HSE12s gives Mg$_3$Cd$_3$SSe$_5$ [P3m1, #156] a calculated band gap E$_g$ of 2.2 eV. TASK predicts that AgAuCaO2 [C2/c] has a calculated band gap E$_g$ of 2.3 eV. rVV10 predicts that Nb$_5$O$_2$ [I4/mmm, #139] has a minimum optical phonon frequency ω$_{min}$ at the Γ point (imaginary modes negative) of 74.99 cm⁻¹. HSE06 predicts that Fe7InN2 [Fm-3m] (+1.5% biaxial strain in the (001) plane, other dimensions held) has a calculated band gap E$_g$ of 0.0 eV. r2SCAN gives TlBiSTe [R3m, #160] a V/N of 32 A^3/atom. r²SCAN+D3(BJ) gives Sc$_4$Se$_3$Te$_3$ [R$\bar{3}$m, #166] ((0001) biaxial strain, ε$_∥$ = +1.5%, ε$_⊥$ = 0) a directional harmonic mean hole mass ⟨1/m$_h$*⟩⁻¹ of 0.350 m_0, a ΔE vs. the undeformed cell of 3.932 meV atom⁻¹ and an avg. in-plane stress (+ = tension) of 1.624 GPa. HSE06+D3 gives GeF4 [I-43m] (at 3 GPa) a calculated lowest direct band-gap energy E$_{dir}$ of 8.175 eV and a median of the optical transition energies of 16.41 eV. PBEsol+DMFT gives MoCo$_5$ [Cmmm, #65] a largest long-lived d-shell local moment in the paramagnetic state of 0.550 μB, a maximum short-time (τ = 0) d-shell moment of 1.778 μB and an effective mass enhancement of 1.812. r²SCAN+SOC predicts that AuCu2Al3 [P4/mmm] has a mean density of states in a window of roughly ±0.2 eV centred on E$_F$ of 0.229 states/eV per atom. PBEsol predicts that Sr2AlNbO6 [Fm-3m] (+1.2% uniaxial strain along [111]) (remark: doubtful) has a directional harmonic mean hole mass ⟨1/m$_h$*⟩⁻¹ of 1.140 m_0. r2SCAN predicts that HfPd$_6$Ag [Cmmm, #65] (ordered, space group P4/mmm) has a lattice parameter a of 5.609 angstrom, a unit-cell edge length b of 5.612 angstrom, a c-axis length of 7.981 angstrom, a mass per unit volume of 12.23 g cm⁻³ and an average nearest-neighbour interatomic distance of 2.789 angstrom. r2SCAN gives CaMgAg3AuIn2 [R-3m] (remark: doubtful: it includes the strain energy of another functional's geometry) a relative energy vs. Cm ordering of -3.753 meV atom⁻¹. PET-MAD-S 1.6+D3(BJ) (machine-learned potential) predicts that Mg$_2$SnTe$_4$ [I$\bar{4}$2m, #121] has an elastic stiffness c44 of 19.54 GPa, a Voigt-Reuss-Hill Poisson ratio ν$_{VRH}$ of 0.287, a v$_L$ (polycrystal) of 2.902 km/s, a polycrystalline transverse sound velocity of 1.586 km/s and a Debye temperature from elastic constants of 160.8 K. r2SCAN gives Mn$_2$Hf$_3$Si$_4$ [C2/m, #12] ((001) biaxial strain, ε$_∥$ = +2.25%, ε$_⊥$ = 0) a mean density of states in a window of roughly ±0.2 eV centred on E$_F$ of 0.506 states/eV per atom and an avg. in-plane stress (+ = tension) of 8.455 GPa. r2SCAN gives Sr2Ti2Sb2OF2 [I4/mmm] (+2.25% biaxial strain in the (001) plane) a minimum optical phonon frequency ω$_{min}$ at the Γ point (imaginary modes negative) of 74.75 cm⁻¹. SCAN+rVV10 gives Ca$_4$SbSe$_2$Cl [I4/mmm, #139] a V/N of 27 A^3/atom. LDA gives SrMgAl$_3$ [I$\bar{4}$m2, #119] a heat of formation of -0.2 eV/atom. PBEsol gives BaBi2HfO6 [R3] (remark: doubtful: the cell is unstable against strain in DFT) a polycrystalline shear modulus in the Voigt-Reuss-Hill approximation of 12.53 GPa, a Young's modulus (Voigt–Reuss–Hill average) of 36.09 GPa, an elastic stiffness c11 of 150.9 GPa, an elastic stiffness c12 of 137.6 GPa, an elastic stiffness c13 of 70.84 GPa and an elastic stiffness c33 of 102.5 GPa. PBEsol+DMFT gives Ba$_2$FePbF$_6$ [P4/mmm, #123] (keeping the Ba$_2$FePbO$_6$ lattice) a largest long-lived d-shell local moment in the paramagnetic state of 2.982 μB and a maximum short-time (τ = 0) d-shell moment of 2.997 μB. PET-MAD-S 1.6 (machine-learned potential) predicts that Sn3SeTe2 [I4/mmm] has a V/N of 31 A^3/atom. PET-OMat-S (machine-learned potential) predicts that MgHg$_2$Zn$_3$Te$_6$ [Pmm2, #25] has a B$_0$ of 37 GPa. r2SCAN predicts that KGaGeO$_4$ [I$\bar{4}$, #82] (-3% [110] uniaxial strain, lateral dimensions fixed) has a conduction-band effective mass of 0.52 m_0. LDA predicts that WFe2AuN [P4/mmm] (in the unit cell of CrFe2AuN) has a mean density of states in a window of roughly ±0.2 eV centred on E$_F$ of 0.982 states/eV per atom, a DOS spin polarization near E$_F$ of -1.71 % and a maximum local spin moment of 1.122 μB. HSE06@PBE gives Ga$_2$SeS [R3m, #160] a calculated band gap E$_g$ of 2.1 eV. r2SCAN gives Hf$_4$NbN$_4$ [I4/m, #87] a mass per unit volume of 12.67 g cm⁻³, an average nearest-neighbour interatomic distance of 2.213 angstrom, a lattice parameter a of 7.049 angstrom, a c-axis length of 4.552 angstrom and an average distance from the Hf site to its 5 nearest neighbors of 2.241 angstrom. r2SCAN predicts that ScCr2AlO6 [R3] (+1.6% uniaxial strain along [0001]) has a maximum local spin moment of 2.597 μB, an orbital moment m$_{orb}$ of the most strongly magnetic element of -0.021 μB, a ΔE vs. the undeformed cell of 2.089 meV atom⁻¹ and a longitudinal stress in uniaxial tension (+) or compression (−) of 4.277 GPa. LDA predicts that Re$_3$Ir [Pm$\bar{3}$m, #221] (biaxial ε$_∥$ = -1%, (001) plane) has a mean density of states in a window of roughly ±0.2 eV centred on E$_F$ of 0.720 states/eV per atom and an average v$_F$ of 5.685 10⁵ m/s. HSE06 predicts that La2PdNiBi2 [P-6m2] (on the lattice of La2PdNiSb2) has a calculated band gap E$_g$ of 0.0 eV. rev-vdW-DF2 gives CaPS3 [R-3] (+4.5% uniaxial strain along [1-100]) a ΔE vs. the undeformed cell of 8.237 meV atom⁻¹ and a longitudinal stress in uniaxial tension (+) or compression (−) of 2.480 GPa. r2SCAN predicts that Pb2SeTe [P3m1] has a calculated lowest direct band-gap energy E$_{dir}$ of 1.333 eV. Measurements on PbSe0.5Te0.5 (alloy, Fm-3m) find a band gap of 0.3 eV (300 K, optical gap). HSE06 predicts that molybdenum trioxide (MoO$_3$) [Cmcm, #63] has a calculated band gap E$_g$ of 1.1 eV. Experiment gives MoO3 (α) a band gap of 3.0 eV (approximate, reported values vary from 2.7 to 3.2 eV). PBEsol gives Ba$_3$NiRu$_2$Ir$_3$As$_6$ [F222, #22] (biaxial ε$_∥$ = +1.2%, (100) plane) a V/N of 21 A^3/atom.